Compound	Space group	Case	Method	Result	observed
MoNiP₂	P-3m1, no. 164	+0.8% biaxial strain in the (0001) plane	MACE-MPA-0 (machine-learned potential)	energy relative to the unstrained structure 1.276 meV per atom; average of the two in-plane principal stresses (tension taken as positive) 1.873 GPa	-
anatase titania	-	-	RPBE	theoretical Eg (direct) 2.378 eV	smallest direct gap = 3.98 eV (anatase, experiment quoted from earlier work)